DFT results

Task: estimate the hybrid DFT (HSE06) result for HgCd2Se2Te (space group No. 8).
Answer: lattice parameter a 14.75 Å, b-axis lattice constant 4.455 Å and unit-cell parameter c 6.278 Å

Q: What does PET-OMat-S (machine-learned potential) give for IrFe2 (space group No. 63) (remark: not the ground state)?
A: The arithmetic mean of the Voigt and Reuss shear moduli is 123.4 GPa, the E_Hill is 283.5 GPa, the Poisson's ratio from the Hill-averaged bulk and shear moduli is 0.149, the polycrystalline P-wave velocity is 4.566 km/s, the shear sound speed (polycrystalline) is 2.932 km/s and the Debye temperature (elastic) is 422.0 K.

Task: estimate the DFT-PBEsol result for the (10-10) surface of CoTi5 (space group No. 194) (9.4 Å slab).
Answer: calculated band gap 0.00 eV

Task: estimate the DFT (r2SCAN) result for GaCuAuSc (space group No. 216).
Answer: ΔEf -0.51 eV per atom

Task: estimate the DFT (r2SCAN) result for the neutral Y vacancy (VY) (9-fold site) in Al2InY5 (space group No. 69) (supercell of 32 atoms).
Answer: density of states N(E) averaged over approximately EF ± 0.4 eV 0.882 states/eV per atom

Task: estimate the DFT (r2SCAN) result for the neutral Pt vacancy (VPt) (next to 2 Co, 6 Ni and 4 Pt) in Ni5Pt6Co (space group No. 123) (supercell size: 48 atoms, reference: pure elements).
Answer: energy of formation 1.85 eV

In the lab, TcCs2F6 (P-3m1) shows a volume of 18.66 Å³/atom (200 K, diffraction).
Q: What does PET-OMAD-S (machine-learned potential) give for TcCs2F6 (space group No. 164)?
A: The cell volume per atom is 18.4 Å3/atom.

Q: What does PET-OMAD-S (machine-learned potential) give for Cd4Mg2Se3S2Te (space group No. 8)?
A: The ΔEf is -0.75 eV per atom.

Task: estimate the HISS result for the (110) surface of RhRb3H6 (space group No. 225) (12.2 Å slab).
Answer: calculated minimum direct energy gap 3.811 eV

Q: What does DFT (r2SCAN) give for a neutral C vacancy (site 2 of 3) in Ti3Nb2Al2C3 (space group R3m) (40-atom cell, from the pure elements)?
A: The energy of formation is 2.59 eV.

Q: What does optB88-vdW give for the (100) surface of CaO3 (space group No. 41) (11.3 Å slab) (remark: doubtful: it includes the strain energy of another functional's geometry)?
A: The surface formation energy is 0.84 J/m^2.

Q: What does rVV10 give for BiCu (space group No. 51)?
A: The ΔEf is 0.08 eV per atom.

Q: What does DFT (r2SCAN) give for the (010) surface of AlCoLa (space group No. 12) (4.4 Å slab)?
A: The surface formation energy is 1.25 J/m^2.

Q: What does DFT-PBEsol give for a (100) film of ZrTiAs (about 8 Å thick, with V for the outermost Ti)?
A: The average nearest-neighbor distance ⟨dNN⟩ is 2.637 Å, the vertical distance between the top and bottom atoms is 5.836 Å and the substituent–host NN distance in the slab is 2.521 Å.

Task: estimate the WC result for the (110) surface of Mn2TaGe (space group No. 225) (8.3 Å slab).
Answer: density of states N(E) averaged over approximately EF ± 0.2 eV 0.881 states/eV per atom, near-EF spin polarization -8.05 % and maximum local spin moment 3.098 Bohr magnetons

Q: What does PBEsol+DMFT give for VO2(R)?
A: The largest lasting magnetic moment of any d shell in the paramagnetic regime is 0.648 Bohr magnetons and the largest instantaneous d-shell magnetic moment is 1.573 Bohr magnetons.